First-principles data

[DFT (PBEsol)] V5Co8 (space group R-3m): magnetic moment = 0.16 Bohr magnetons per atom
[DFT (PBEsol)] PSU (space group #129): magnetic moment = 0.65 Bohr magnetons per atom; vs experiment: saturation moment per atom = 0.3433 μB (single crystal, 20 K, vibrating-sample magnetometry)
[DFT (PBEsol)] Ni3PtPd8Tl4 (space group I4/mmm): magnetic moment = 0.13 Bohr magnetons per atom
[DFT (PBEsol)] CuIrTi₄, (110) slab, thickness ~8 Å, Au replacing the outermost Cu atoms: magnetic moment = 0.12 Bohr magnetons per atom
[rVV10] CrO₆Pd₂ (space group #12), atomically thin sheet, 1L nanosheet: magnetic moment = 0.22 Bohr magnetons per atom
[DFT (PBEsol)] AsCr₆N₂P (space group #121) (remark: doubtful): magnetic moment = 0.07 Bohr magnetons per atom
[DFT (PBEsol)] double perovskite Ba2NiMoO6 (space group Fm-3m): magnetic moment = 0.20 Bohr magnetons per atom
[r2SCAN meta-GGA] Co₄NiPd₂Pt₃ (110) (space group #123), thickness t = 3.8 Å: magnetic moment = 1.15 Bohr magnetons per atom
[r2SCAN+rVV10] Co₂Pd₁₂Rh (space group #12) (remark: doubtful: the cells may be in different spin or electronic states, so their differences needn't come from the stated change): magnetic moment = 0.64 Bohr magnetons per atom
[HSE06 hybrid DFT] Ba₃CrNbO₉Ta (space group #156): magnetic moment = 0.13 Bohr magnetons per atom
[r2SCAN meta-GGA] Pt₇V (100) (space group #139), thickness t = 7.8 Å: magnetic moment = 0.06 Bohr magnetons per atom
[MVS] CuFeO (space group #129), atomically thin sheet, 2-layer (remark: not the ground state): magnetic moment = 1.33 Bohr magnetons per atom
[r2SCAN meta-GGA] Fe₅PdPt₄ (110) (space group #10), thickness t = 6.9 Å: magnetic moment = 1.83 Bohr magnetons per atom
[DFT-LDA] HfS₂Se₂V (space group #6): magnetic moment = 0.17 Bohr magnetons per atom
[WC] Se₁₀Sn₄V (space group #12), atomically thin sheet, 1L nanosheet: magnetic moment = 0.06 Bohr magnetons per atom
[r2SCAN+rVV10] CoNi₃Pt₂Ru (space group #44): magnetic moment = 0.85 Bohr magnetons per atom